When monoclinic NbZnI4 (C2/m) is calculated with BEEF-vdW, the ΔEf is -0.50 eV/atom. When Ba4SbTe2Cl (I4/mmm) is calculated with PET-MAD-S 1.6 (machine-learned potential), the Hill-averaged shear modulus GH is 17.67 GPa, the VRH Young's modulus is 43.70 GPa, the elastic tensor component C11 is 72.78 GPa, the elastic tensor component C12 is 8.85 GPa, the elastic tensor component C13 is 8.38 GPa and the elastic tensor component C33 is 54.34 GPa. When tetragonal Be2SSe (P-4m2) is calculated with SCAN, the volume is 15.7 A^3/atom. When rhombohedral CuGeBiTe (R3m) is calculated with SevenNet-0 (machine-learned potential), the volume is 29.8 A^3/atom. When tetragonal Cs3Ag2Br (P4/mmm) (on the lattice of Cs3Ag2I) is calculated with DFT (PBEsol) (remark: without LO-TO splitting), the top zone-centre optical mode is 74 cm-1. We ran HSE06 hybrid DFT on orthorhombic Cu2GeSTe2 (Imm2) and found that its electronic DOS in a window of about ±0.2 eV centered on the Fermi energy is 0.127 states/eV per atom, its Hill-averaged shear modulus GH is 26.10 GPa, its VRH Young's modulus is 68.23 GPa, its Poisson's ratio (Voigt–Reuss–Hill average) is 0.307, its longitudinal acoustic velocity (polycrystalline average) is 4.084 km s⁻¹ and its transverse wave speed cT in a polycrystalline solid is 2.154 km s⁻¹. We ran PET-MAD-S 1.6 (machine-learned potential) on rhombohedral Mg2Pb3S3Se2 (R-3m) and found that its ΔEf is -1.01 eV/atom. When monoclinic Sn6Se2TeS3 (C2) is calculated with DFT (PBEsol), the ΔEf is -0.42 eV/atom. When tetragonal beryllium monoxide (P42/mnm) (+0.5% uniaxial strain along [001]) is calculated with PET-MAD-S 1.6 (machine-learned potential), the volume is 7.1 A^3/atom. As measured, unstrained BeO (P42/mnm) has a volume of 6.97 Å³/atom (diffraction). We ran rMS-RPBEl on monoclinic InZn2 (C2/m) and found that its electronic DOS in a window of about ±0.2 eV centered on the Fermi energy is 0.286 states/eV per atom. When cubic MgRhZnGa (F-43m) is calculated with HSE06 hybrid DFT, the ΔEf is -0.42 eV/atom. When trigonal W2Si3C5 (P3m1) is calculated with r2SCAN meta-GGA, the lattice parameter a is 3.093 angstrom, the lattice constant c is 13.72 angstrom, the density ρ is 7.482 g/cc and the average nearest-neighbour interatomic distance is 1.920 angstrom. We ran DFT (PBEsol) on Au4SiP (R-3m) (remark: without LO-TO splitting) and found that its top zone-centre optical mode is 284 cm-1. We ran GW (G₀W₀@HSE06) on monoclinic YAlN2 (P2/m) and found that its calculated minimum direct band gap is 1.944 eV. When orthorhombic TiNiB (Cmcm) is calculated with DFT (PBEsol), the longitudinal acoustic velocity (polycrystalline average) is 8.087 km s⁻¹, the transverse wave speed cT in a polycrystalline solid is 4.758 km s⁻¹ and the ΘD (elastic) is 723.0 K. When trigonal Hf3S3Se2Te (P3m1) is calculated with r2SCAN+rVV10, the frequency of the lowest Γ-point optical mode (negative values denote imaginary frequencies) is 17.93 cm-1.